| Crystal | Symmetry | Case | Method | Remark | Result | observed |
|---|---|---|---|---|---|---|
| GaSiSe | R-3m, no. 166 | (0001)-oriented surface | r2SCAN+D4 | - | surface energy γ 0.12 J m⁻² | - |
| Rh5B4 | P63/mmc, no. 194 | (10-18)-oriented surface | r2SCAN meta-GGA | - | work function 4.85 eV | - |
| Ba6Al2O8(O2) | I4/m, no. 87 | - | r2SCAN meta-GGA | - | shear modulus 15 GPa; elastic modulus 43 GPa | - |
| AlTaO4 | P2/c, no. 13 | - | r2SCAN meta-GGA | - | bulk modulus B_0 231 GPa | - |
| YAlC | Cmcm, no. 63 | - | vdW-DF3-opt2 | - | E_f -0.50 eV per atom | - |
| NaInBr4 | P212121, no. 19 | - | r2SCAN meta-GGA | - | V/N 33.3 Å^3/atom | volume = 32.80 Å³/atom (diffraction) |
| Ni5(TeO3)4Cl2 | C2/c, no. 15 | - | r2SCAN+U+rVV10 | - | bulk modulus B_0 49 GPa | - |
| CsBr2F | P4/mmm, no. 123 | - | G₀W₀@r2SCAN | - | calculated G0W0 band gap 4.65 eV | - |
| CrCd12As23 | P1, no. 1 | - | r2SCAN+rVV10 | - | calculated density 5.81 g cm⁻³; decomposition energy ΔE_d (compound minus competing phases) 90 meV/atom; atomisation energy per atom 2.56 eV per atom; Fermi-level density of states 0.10 per eV per atom | - |
| Zr6PdBi2 | P-62m | - | r2SCAN meta-GGA | - | bulk modulus B_0 114 GPa | - |
| Ag2HfTeO6 | R3, no. 146 | Lu_{Hf} | the study of a defect (r2SCAN, against HSE06's band edges, with one trapped carrier's self-interaction removed) | - | defect formation enthalpy at mid-gap E_F under the growth conditions most favourable to the defect 1.16 eV | - |
| orthorhombic V2C | - | - | DFT-LDA | - | E_f -0.54 eV per atom | V2C (β, hexagonal, P63/mmc): formation enthalpy = -147.4 kJ/mol (298 K) |
| LuTa3O9 | P21/m, no. 11 | - | r2SCAN meta-GGA | without LO-TO splitting | highest optical phonon frequency at Γ 956 cm⁻¹ | - |
| AgHg12Cd11O24 | C2/m, no. 12 | - | r2SCANh | the magnetic order is undecided | net magnetization 0.02 Bohr magnetons per atom | - |
| Co3Ir | Pm-3m, no. 221 | dilute Pb impurity | r2SCAN meta-GGA | - | enthalpy of solution of Pb 1.76 eV; solution energy of Pb at the solubility limit 1.76 eV; Pb-induced volume change per dopant atom 6.9 Å3 | - |
| RhSbAs | P21/c, no. 14 | - | r2SCAN meta-GGA | - | V/N 19.8 Å^3/atom | - |